DFT results

We ran GFN1-xTB (tight binding) on InGaAlAs3 [Cm] (-1% uniaxial strain along [001]) and found that its volume per atom is 23.5 Å3/atom.
When rhombohedral Ge3 N8 Zr3 [R3, No. 146] ((0001) in-plane biaxial strain of +2%) is calculated with PET-MAD-S 1.6 (machine-learned potential), the volume per atom is 13.0 Å3/atom.
We ran LDA on orthorhombic V1 W1 [Cmmm, No. 65] and found that its volume per atom is 14.0 Å3/atom.
When Bi2Se [P-3m1] (+1.2% biaxial strain in the (10-10) plane) is calculated with PBEsol, the volume per atom is 30.4 Å3/atom.
Experiment gives Nb (Im-3m) at ambient pressure a volume of 18.56 Å³/atom (diffraction). We ran GFN1-xTB (tight binding) on cubic Nb (columbium) [Im-3m, No. 229] (10 GPa) and found that its volume per atom is 17.7 Å3/atom.
When monoclinic Ag1 Ni5 Sn2 [Pm, No. 6] is calculated with PBE, the volume per atom is 14.2 Å3/atom.
We ran PET-OMat-S (machine-learned potential) on monoclinic Cu5 Sn2 Te7 [C2, No. 5] (uniaxially strained by -3% along [001]) and found that its volume per atom is 28.5 Å3/atom.
When trigonal Ga2 Ge2 Te5 [P-3m1, No. 164] ((0001) in-plane biaxial strain of +1.5%) is calculated with rev-vdW-DF2, the volume per atom is 27.5 Å3/atom.